LiAuCl4 (space group C2/c) by r2SCAN -> gap slope with pressure -15.8 meV/GPa, computed gap slope with log volume 0.15 eV, computed least direct gap slope with log volume -0.10 eV, hydrostatic bulk modulus 9.4 GPa
orthorhombic ordered Ba0.5Sr0.5Si2 (space group No. 62) by r2SCAN -> gap slope with pressure -102 meV/GPa, computed gap slope with log volume 2.97 eV, computed least direct gap slope with log volume 1.75 eV, hydrostatic bulk modulus 29.0 GPa
orthorhombic potassium trifluoroargentate(II) (KAgF3) (space group No. 62) by r2SCAN -> gap slope with pressure -59.2 meV/GPa, computed gap slope with log volume 2.80 eV, computed least direct gap slope with log volume 2.15 eV, log moment slope with log volume 0.15, hydrostatic bulk modulus 47.2 GPa
Hg2Ni2OF6 (space group Fd-3m) by r²SCAN+U -> gap slope with pressure 10.9 meV/GPa, computed gap slope with log volume -1.29 eV, computed least direct gap slope with log volume -1.29 eV, log moment slope with log volume 0.02, hydrostatic bulk modulus 118 GPa
pyrite-type tin dioxide (space group No. 205) by r2SCAN -> gap slope with pressure 49.4 meV/GPa, computed gap slope with log volume -11.3 eV, computed least direct gap slope with log volume -11.7 eV, hydrostatic bulk modulus 230 GPa [experiment: bulk modulus 252 GPa (powder, multi-anvil X-ray diffraction)]
triclinic Fe21O23 (space group No. 1) by r²SCAN+U -> gap slope with pressure -6.4 meV/GPa, computed gap slope with log volume 1.03 eV, log moment slope with log volume 0.11, hydrostatic bulk modulus 161 GPa
tetragonal NbAgF6 (space group No. 132) by r2SCAN -> gap slope with pressure -131 meV/GPa, computed gap slope with log volume 5.31 eV, computed least direct gap slope with log volume 5.28 eV, hydrostatic bulk modulus 40.6 GPa
orthorhombic Ga3Te3I (space group No. 62) by r²SCAN+rVV10 -> gap slope with pressure -15.5 meV/GPa, computed gap slope with log volume 0.26 eV, computed least direct gap slope with log volume 0.16 eV, hydrostatic bulk modulus 17.1 GPa
tetragonal Cr2YLiO8 (space group No. 119) by r2SCAN -> gap slope with pressure -10.9 meV/GPa, computed gap slope with log volume 0.91 eV, computed least direct gap slope with log volume 0.91 eV, hydrostatic bulk modulus 83.9 GPa
rhombohedral TlNa2SbCl6 (space group No. 146) by r²SCAN+rVV10 -> gap slope with pressure 67.8 meV/GPa, computed gap slope with log volume -1.37 eV, computed least direct gap slope with log volume -1.56 eV, hydrostatic bulk modulus 20.1 GPa
BiGa2AlSe6 (space group C2/c) by r²SCAN+rVV10 -> gap slope with pressure -97.6 meV/GPa, computed gap slope with log volume 1.67 eV, computed least direct gap slope with log volume 1.11 eV, hydrostatic bulk modulus 17.1 GPa
C9H18S2Te (space group P21) by r²SCAN+rVV10 -> gap slope with pressure -35.7 meV/GPa, computed gap slope with log volume 0.42 eV, computed least direct gap slope with log volume 0.33 eV, hydrostatic bulk modulus 11.9 GPa